First-principles data

With DFT-HSE06, we obtain for orthorhombic perovskite NbRbO3 a calculated least direct gap of 4.65 eV and a calculated band gap with spin-orbit coupling of 3.76 eV.

Calculations on β-TaON (P21/c) with GW (G₀W₀@r2SCAN) yield a calculated least direct gap of 3.24 eV, a quasiparticle weight at valence top of 0.77, a quasiparticle weight at conduction bottom of 0.80, a calculated band gap with spin-orbit coupling of 3.04 eV and a calculated least direct gap with spin-orbit coupling of 3.21 eV. As measured, TaON (P21/c) has a smallest direct gap of 2.67 eV (powder, optical) and a band gap of 2.5 eV (approximate value).

Calculations on orthorhombic VRb2O2F3 (Pnma) with DFT-HSE06 yield a calculated least direct gap of 4.81 eV and a calculated band gap with spin-orbit coupling of 4.81 eV.

With DFT-HSE06, we obtain for SmMn(SeO3)2Cl (P-1) (remark: 4f levels left out) a calculated least direct gap of 4.86 eV.

With DFT-HSE06, we obtain for trigonal NpTlLiCl6 (P-31c) a calculated least direct gap of 3.06 eV.

With DFT-HSE06, we obtain for FrOH·H2O (Amm2) a calculated least direct gap of 5.37 eV, a calculated band gap with spin-orbit coupling of 5.36 eV and a calculated least direct gap with spin-orbit coupling of 5.36 eV.

Calculations on rhombohedral PtAg2Cl6 (R-3) with DFT-HSE06 yield a calculated least direct gap of 2.86 eV, a calculated band gap with spin-orbit coupling of 2.79 eV and a calculated least direct gap with spin-orbit coupling of 2.90 eV.

With r2SCAN+U, we obtain for orthorhombic NpLuO3 (Pnma) a calculated least direct gap of 2.38 eV and a calculated band gap with spin-orbit coupling of 2.04 eV.

Calculations on monoclinic RhSbS4 (C2/m) with DFT-HSE06 yield a calculated least direct gap of 2.00 eV, a calculated band gap with spin-orbit coupling of 1.69 eV and a calculated least direct gap with spin-orbit coupling of 2.00 eV.

Calculations on triclinic C16H19BrN2O (P-1) with DFT-HSE06 yield a calculated least direct gap of 4.28 eV and a calculated band gap with spin-orbit coupling of 4.22 eV.

With DFT-HSE06, we obtain for monoclinic Ba3B2S6 (C2/m) a calculated least direct gap of 3.31 eV and a calculated band gap with spin-orbit coupling of 3.18 eV.

With DFT-HSE06, we obtain for orthorhombic CrBa3O6 (Cmc2_1) a calculated least direct gap of 1.87 eV and a calculated band gap with spin-orbit coupling of 1.86 eV.

With DFT-HSE06, we obtain for trigonal CrLiS2 (P-3m1) a calculated least direct gap of 2.77 eV.

Calculations on orthorhombic LiRbO (Pnma) with GW (G₀W₀@r2SCAN) yield a calculated least direct gap of 4.87 eV, a quasiparticle weight at valence top of 0.75, a quasiparticle weight at conduction bottom of 0.85, a calculated band gap with spin-orbit coupling of 4.83 eV and a calculated least direct gap with spin-orbit coupling of 4.86 eV.

Calculations on rhombohedral Sc2Se3 (R-3m) with DFT-HSE06 yield a calculated least direct gap of 2.72 eV and a calculated band gap with spin-orbit coupling of 2.01 eV. Experiment gives Sc2Se3 (Fddd) a band gap of 2.13 eV.

Calculations on triclinic C10H7Fe2NO7Se2 (P-1) with r2SCAN+rVV10 yield a calculated least direct gap of 2.49 eV.

Calculations on monoclinic CrHBr4 (C2/c) with DFT-HSE06 yield a calculated least direct gap of 2.97 eV.

Calculations on monoclinic Fe2Ag5F12 (C2/m) with DFT-HSE06 yield a calculated least direct gap of 1.99 eV.

With DFT-HSE06, we obtain for langasite-type NbGa3Sr3Si2O14 a calculated least direct gap of 5.43 eV and a calculated band gap with spin-orbit coupling of 5.35 eV.

Calculations on orthorhombic MgK2SiO4 (Pca2_1) with DFT-HSE06 yield a calculated least direct gap of 5.88 eV and a calculated band gap with spin-orbit coupling of 5.88 eV.

With DFT-HSE06, we obtain for InSnF3 (Cmc21) a calculated least direct gap of 3.08 eV, a calculated band gap with spin-orbit coupling of 3.07 eV and a calculated least direct gap with spin-orbit coupling of 3.07 eV.

With DFT-HSE06, we obtain for Cs4B2O5 (Cm) a calculated least direct gap of 4.08 eV and a calculated band gap with spin-orbit coupling of 4.04 eV.

Calculations on Sr2AgZnF8 (P-1) with DFT-r2SCAN yield a calculated least direct gap of 1.92 eV.

With r2SCAN+rVV10, we obtain for triclinic ReK2BrCl6 (P1) a calculated least direct gap of 0.38 eV and a calculated band gap with spin-orbit coupling of 0.33 eV.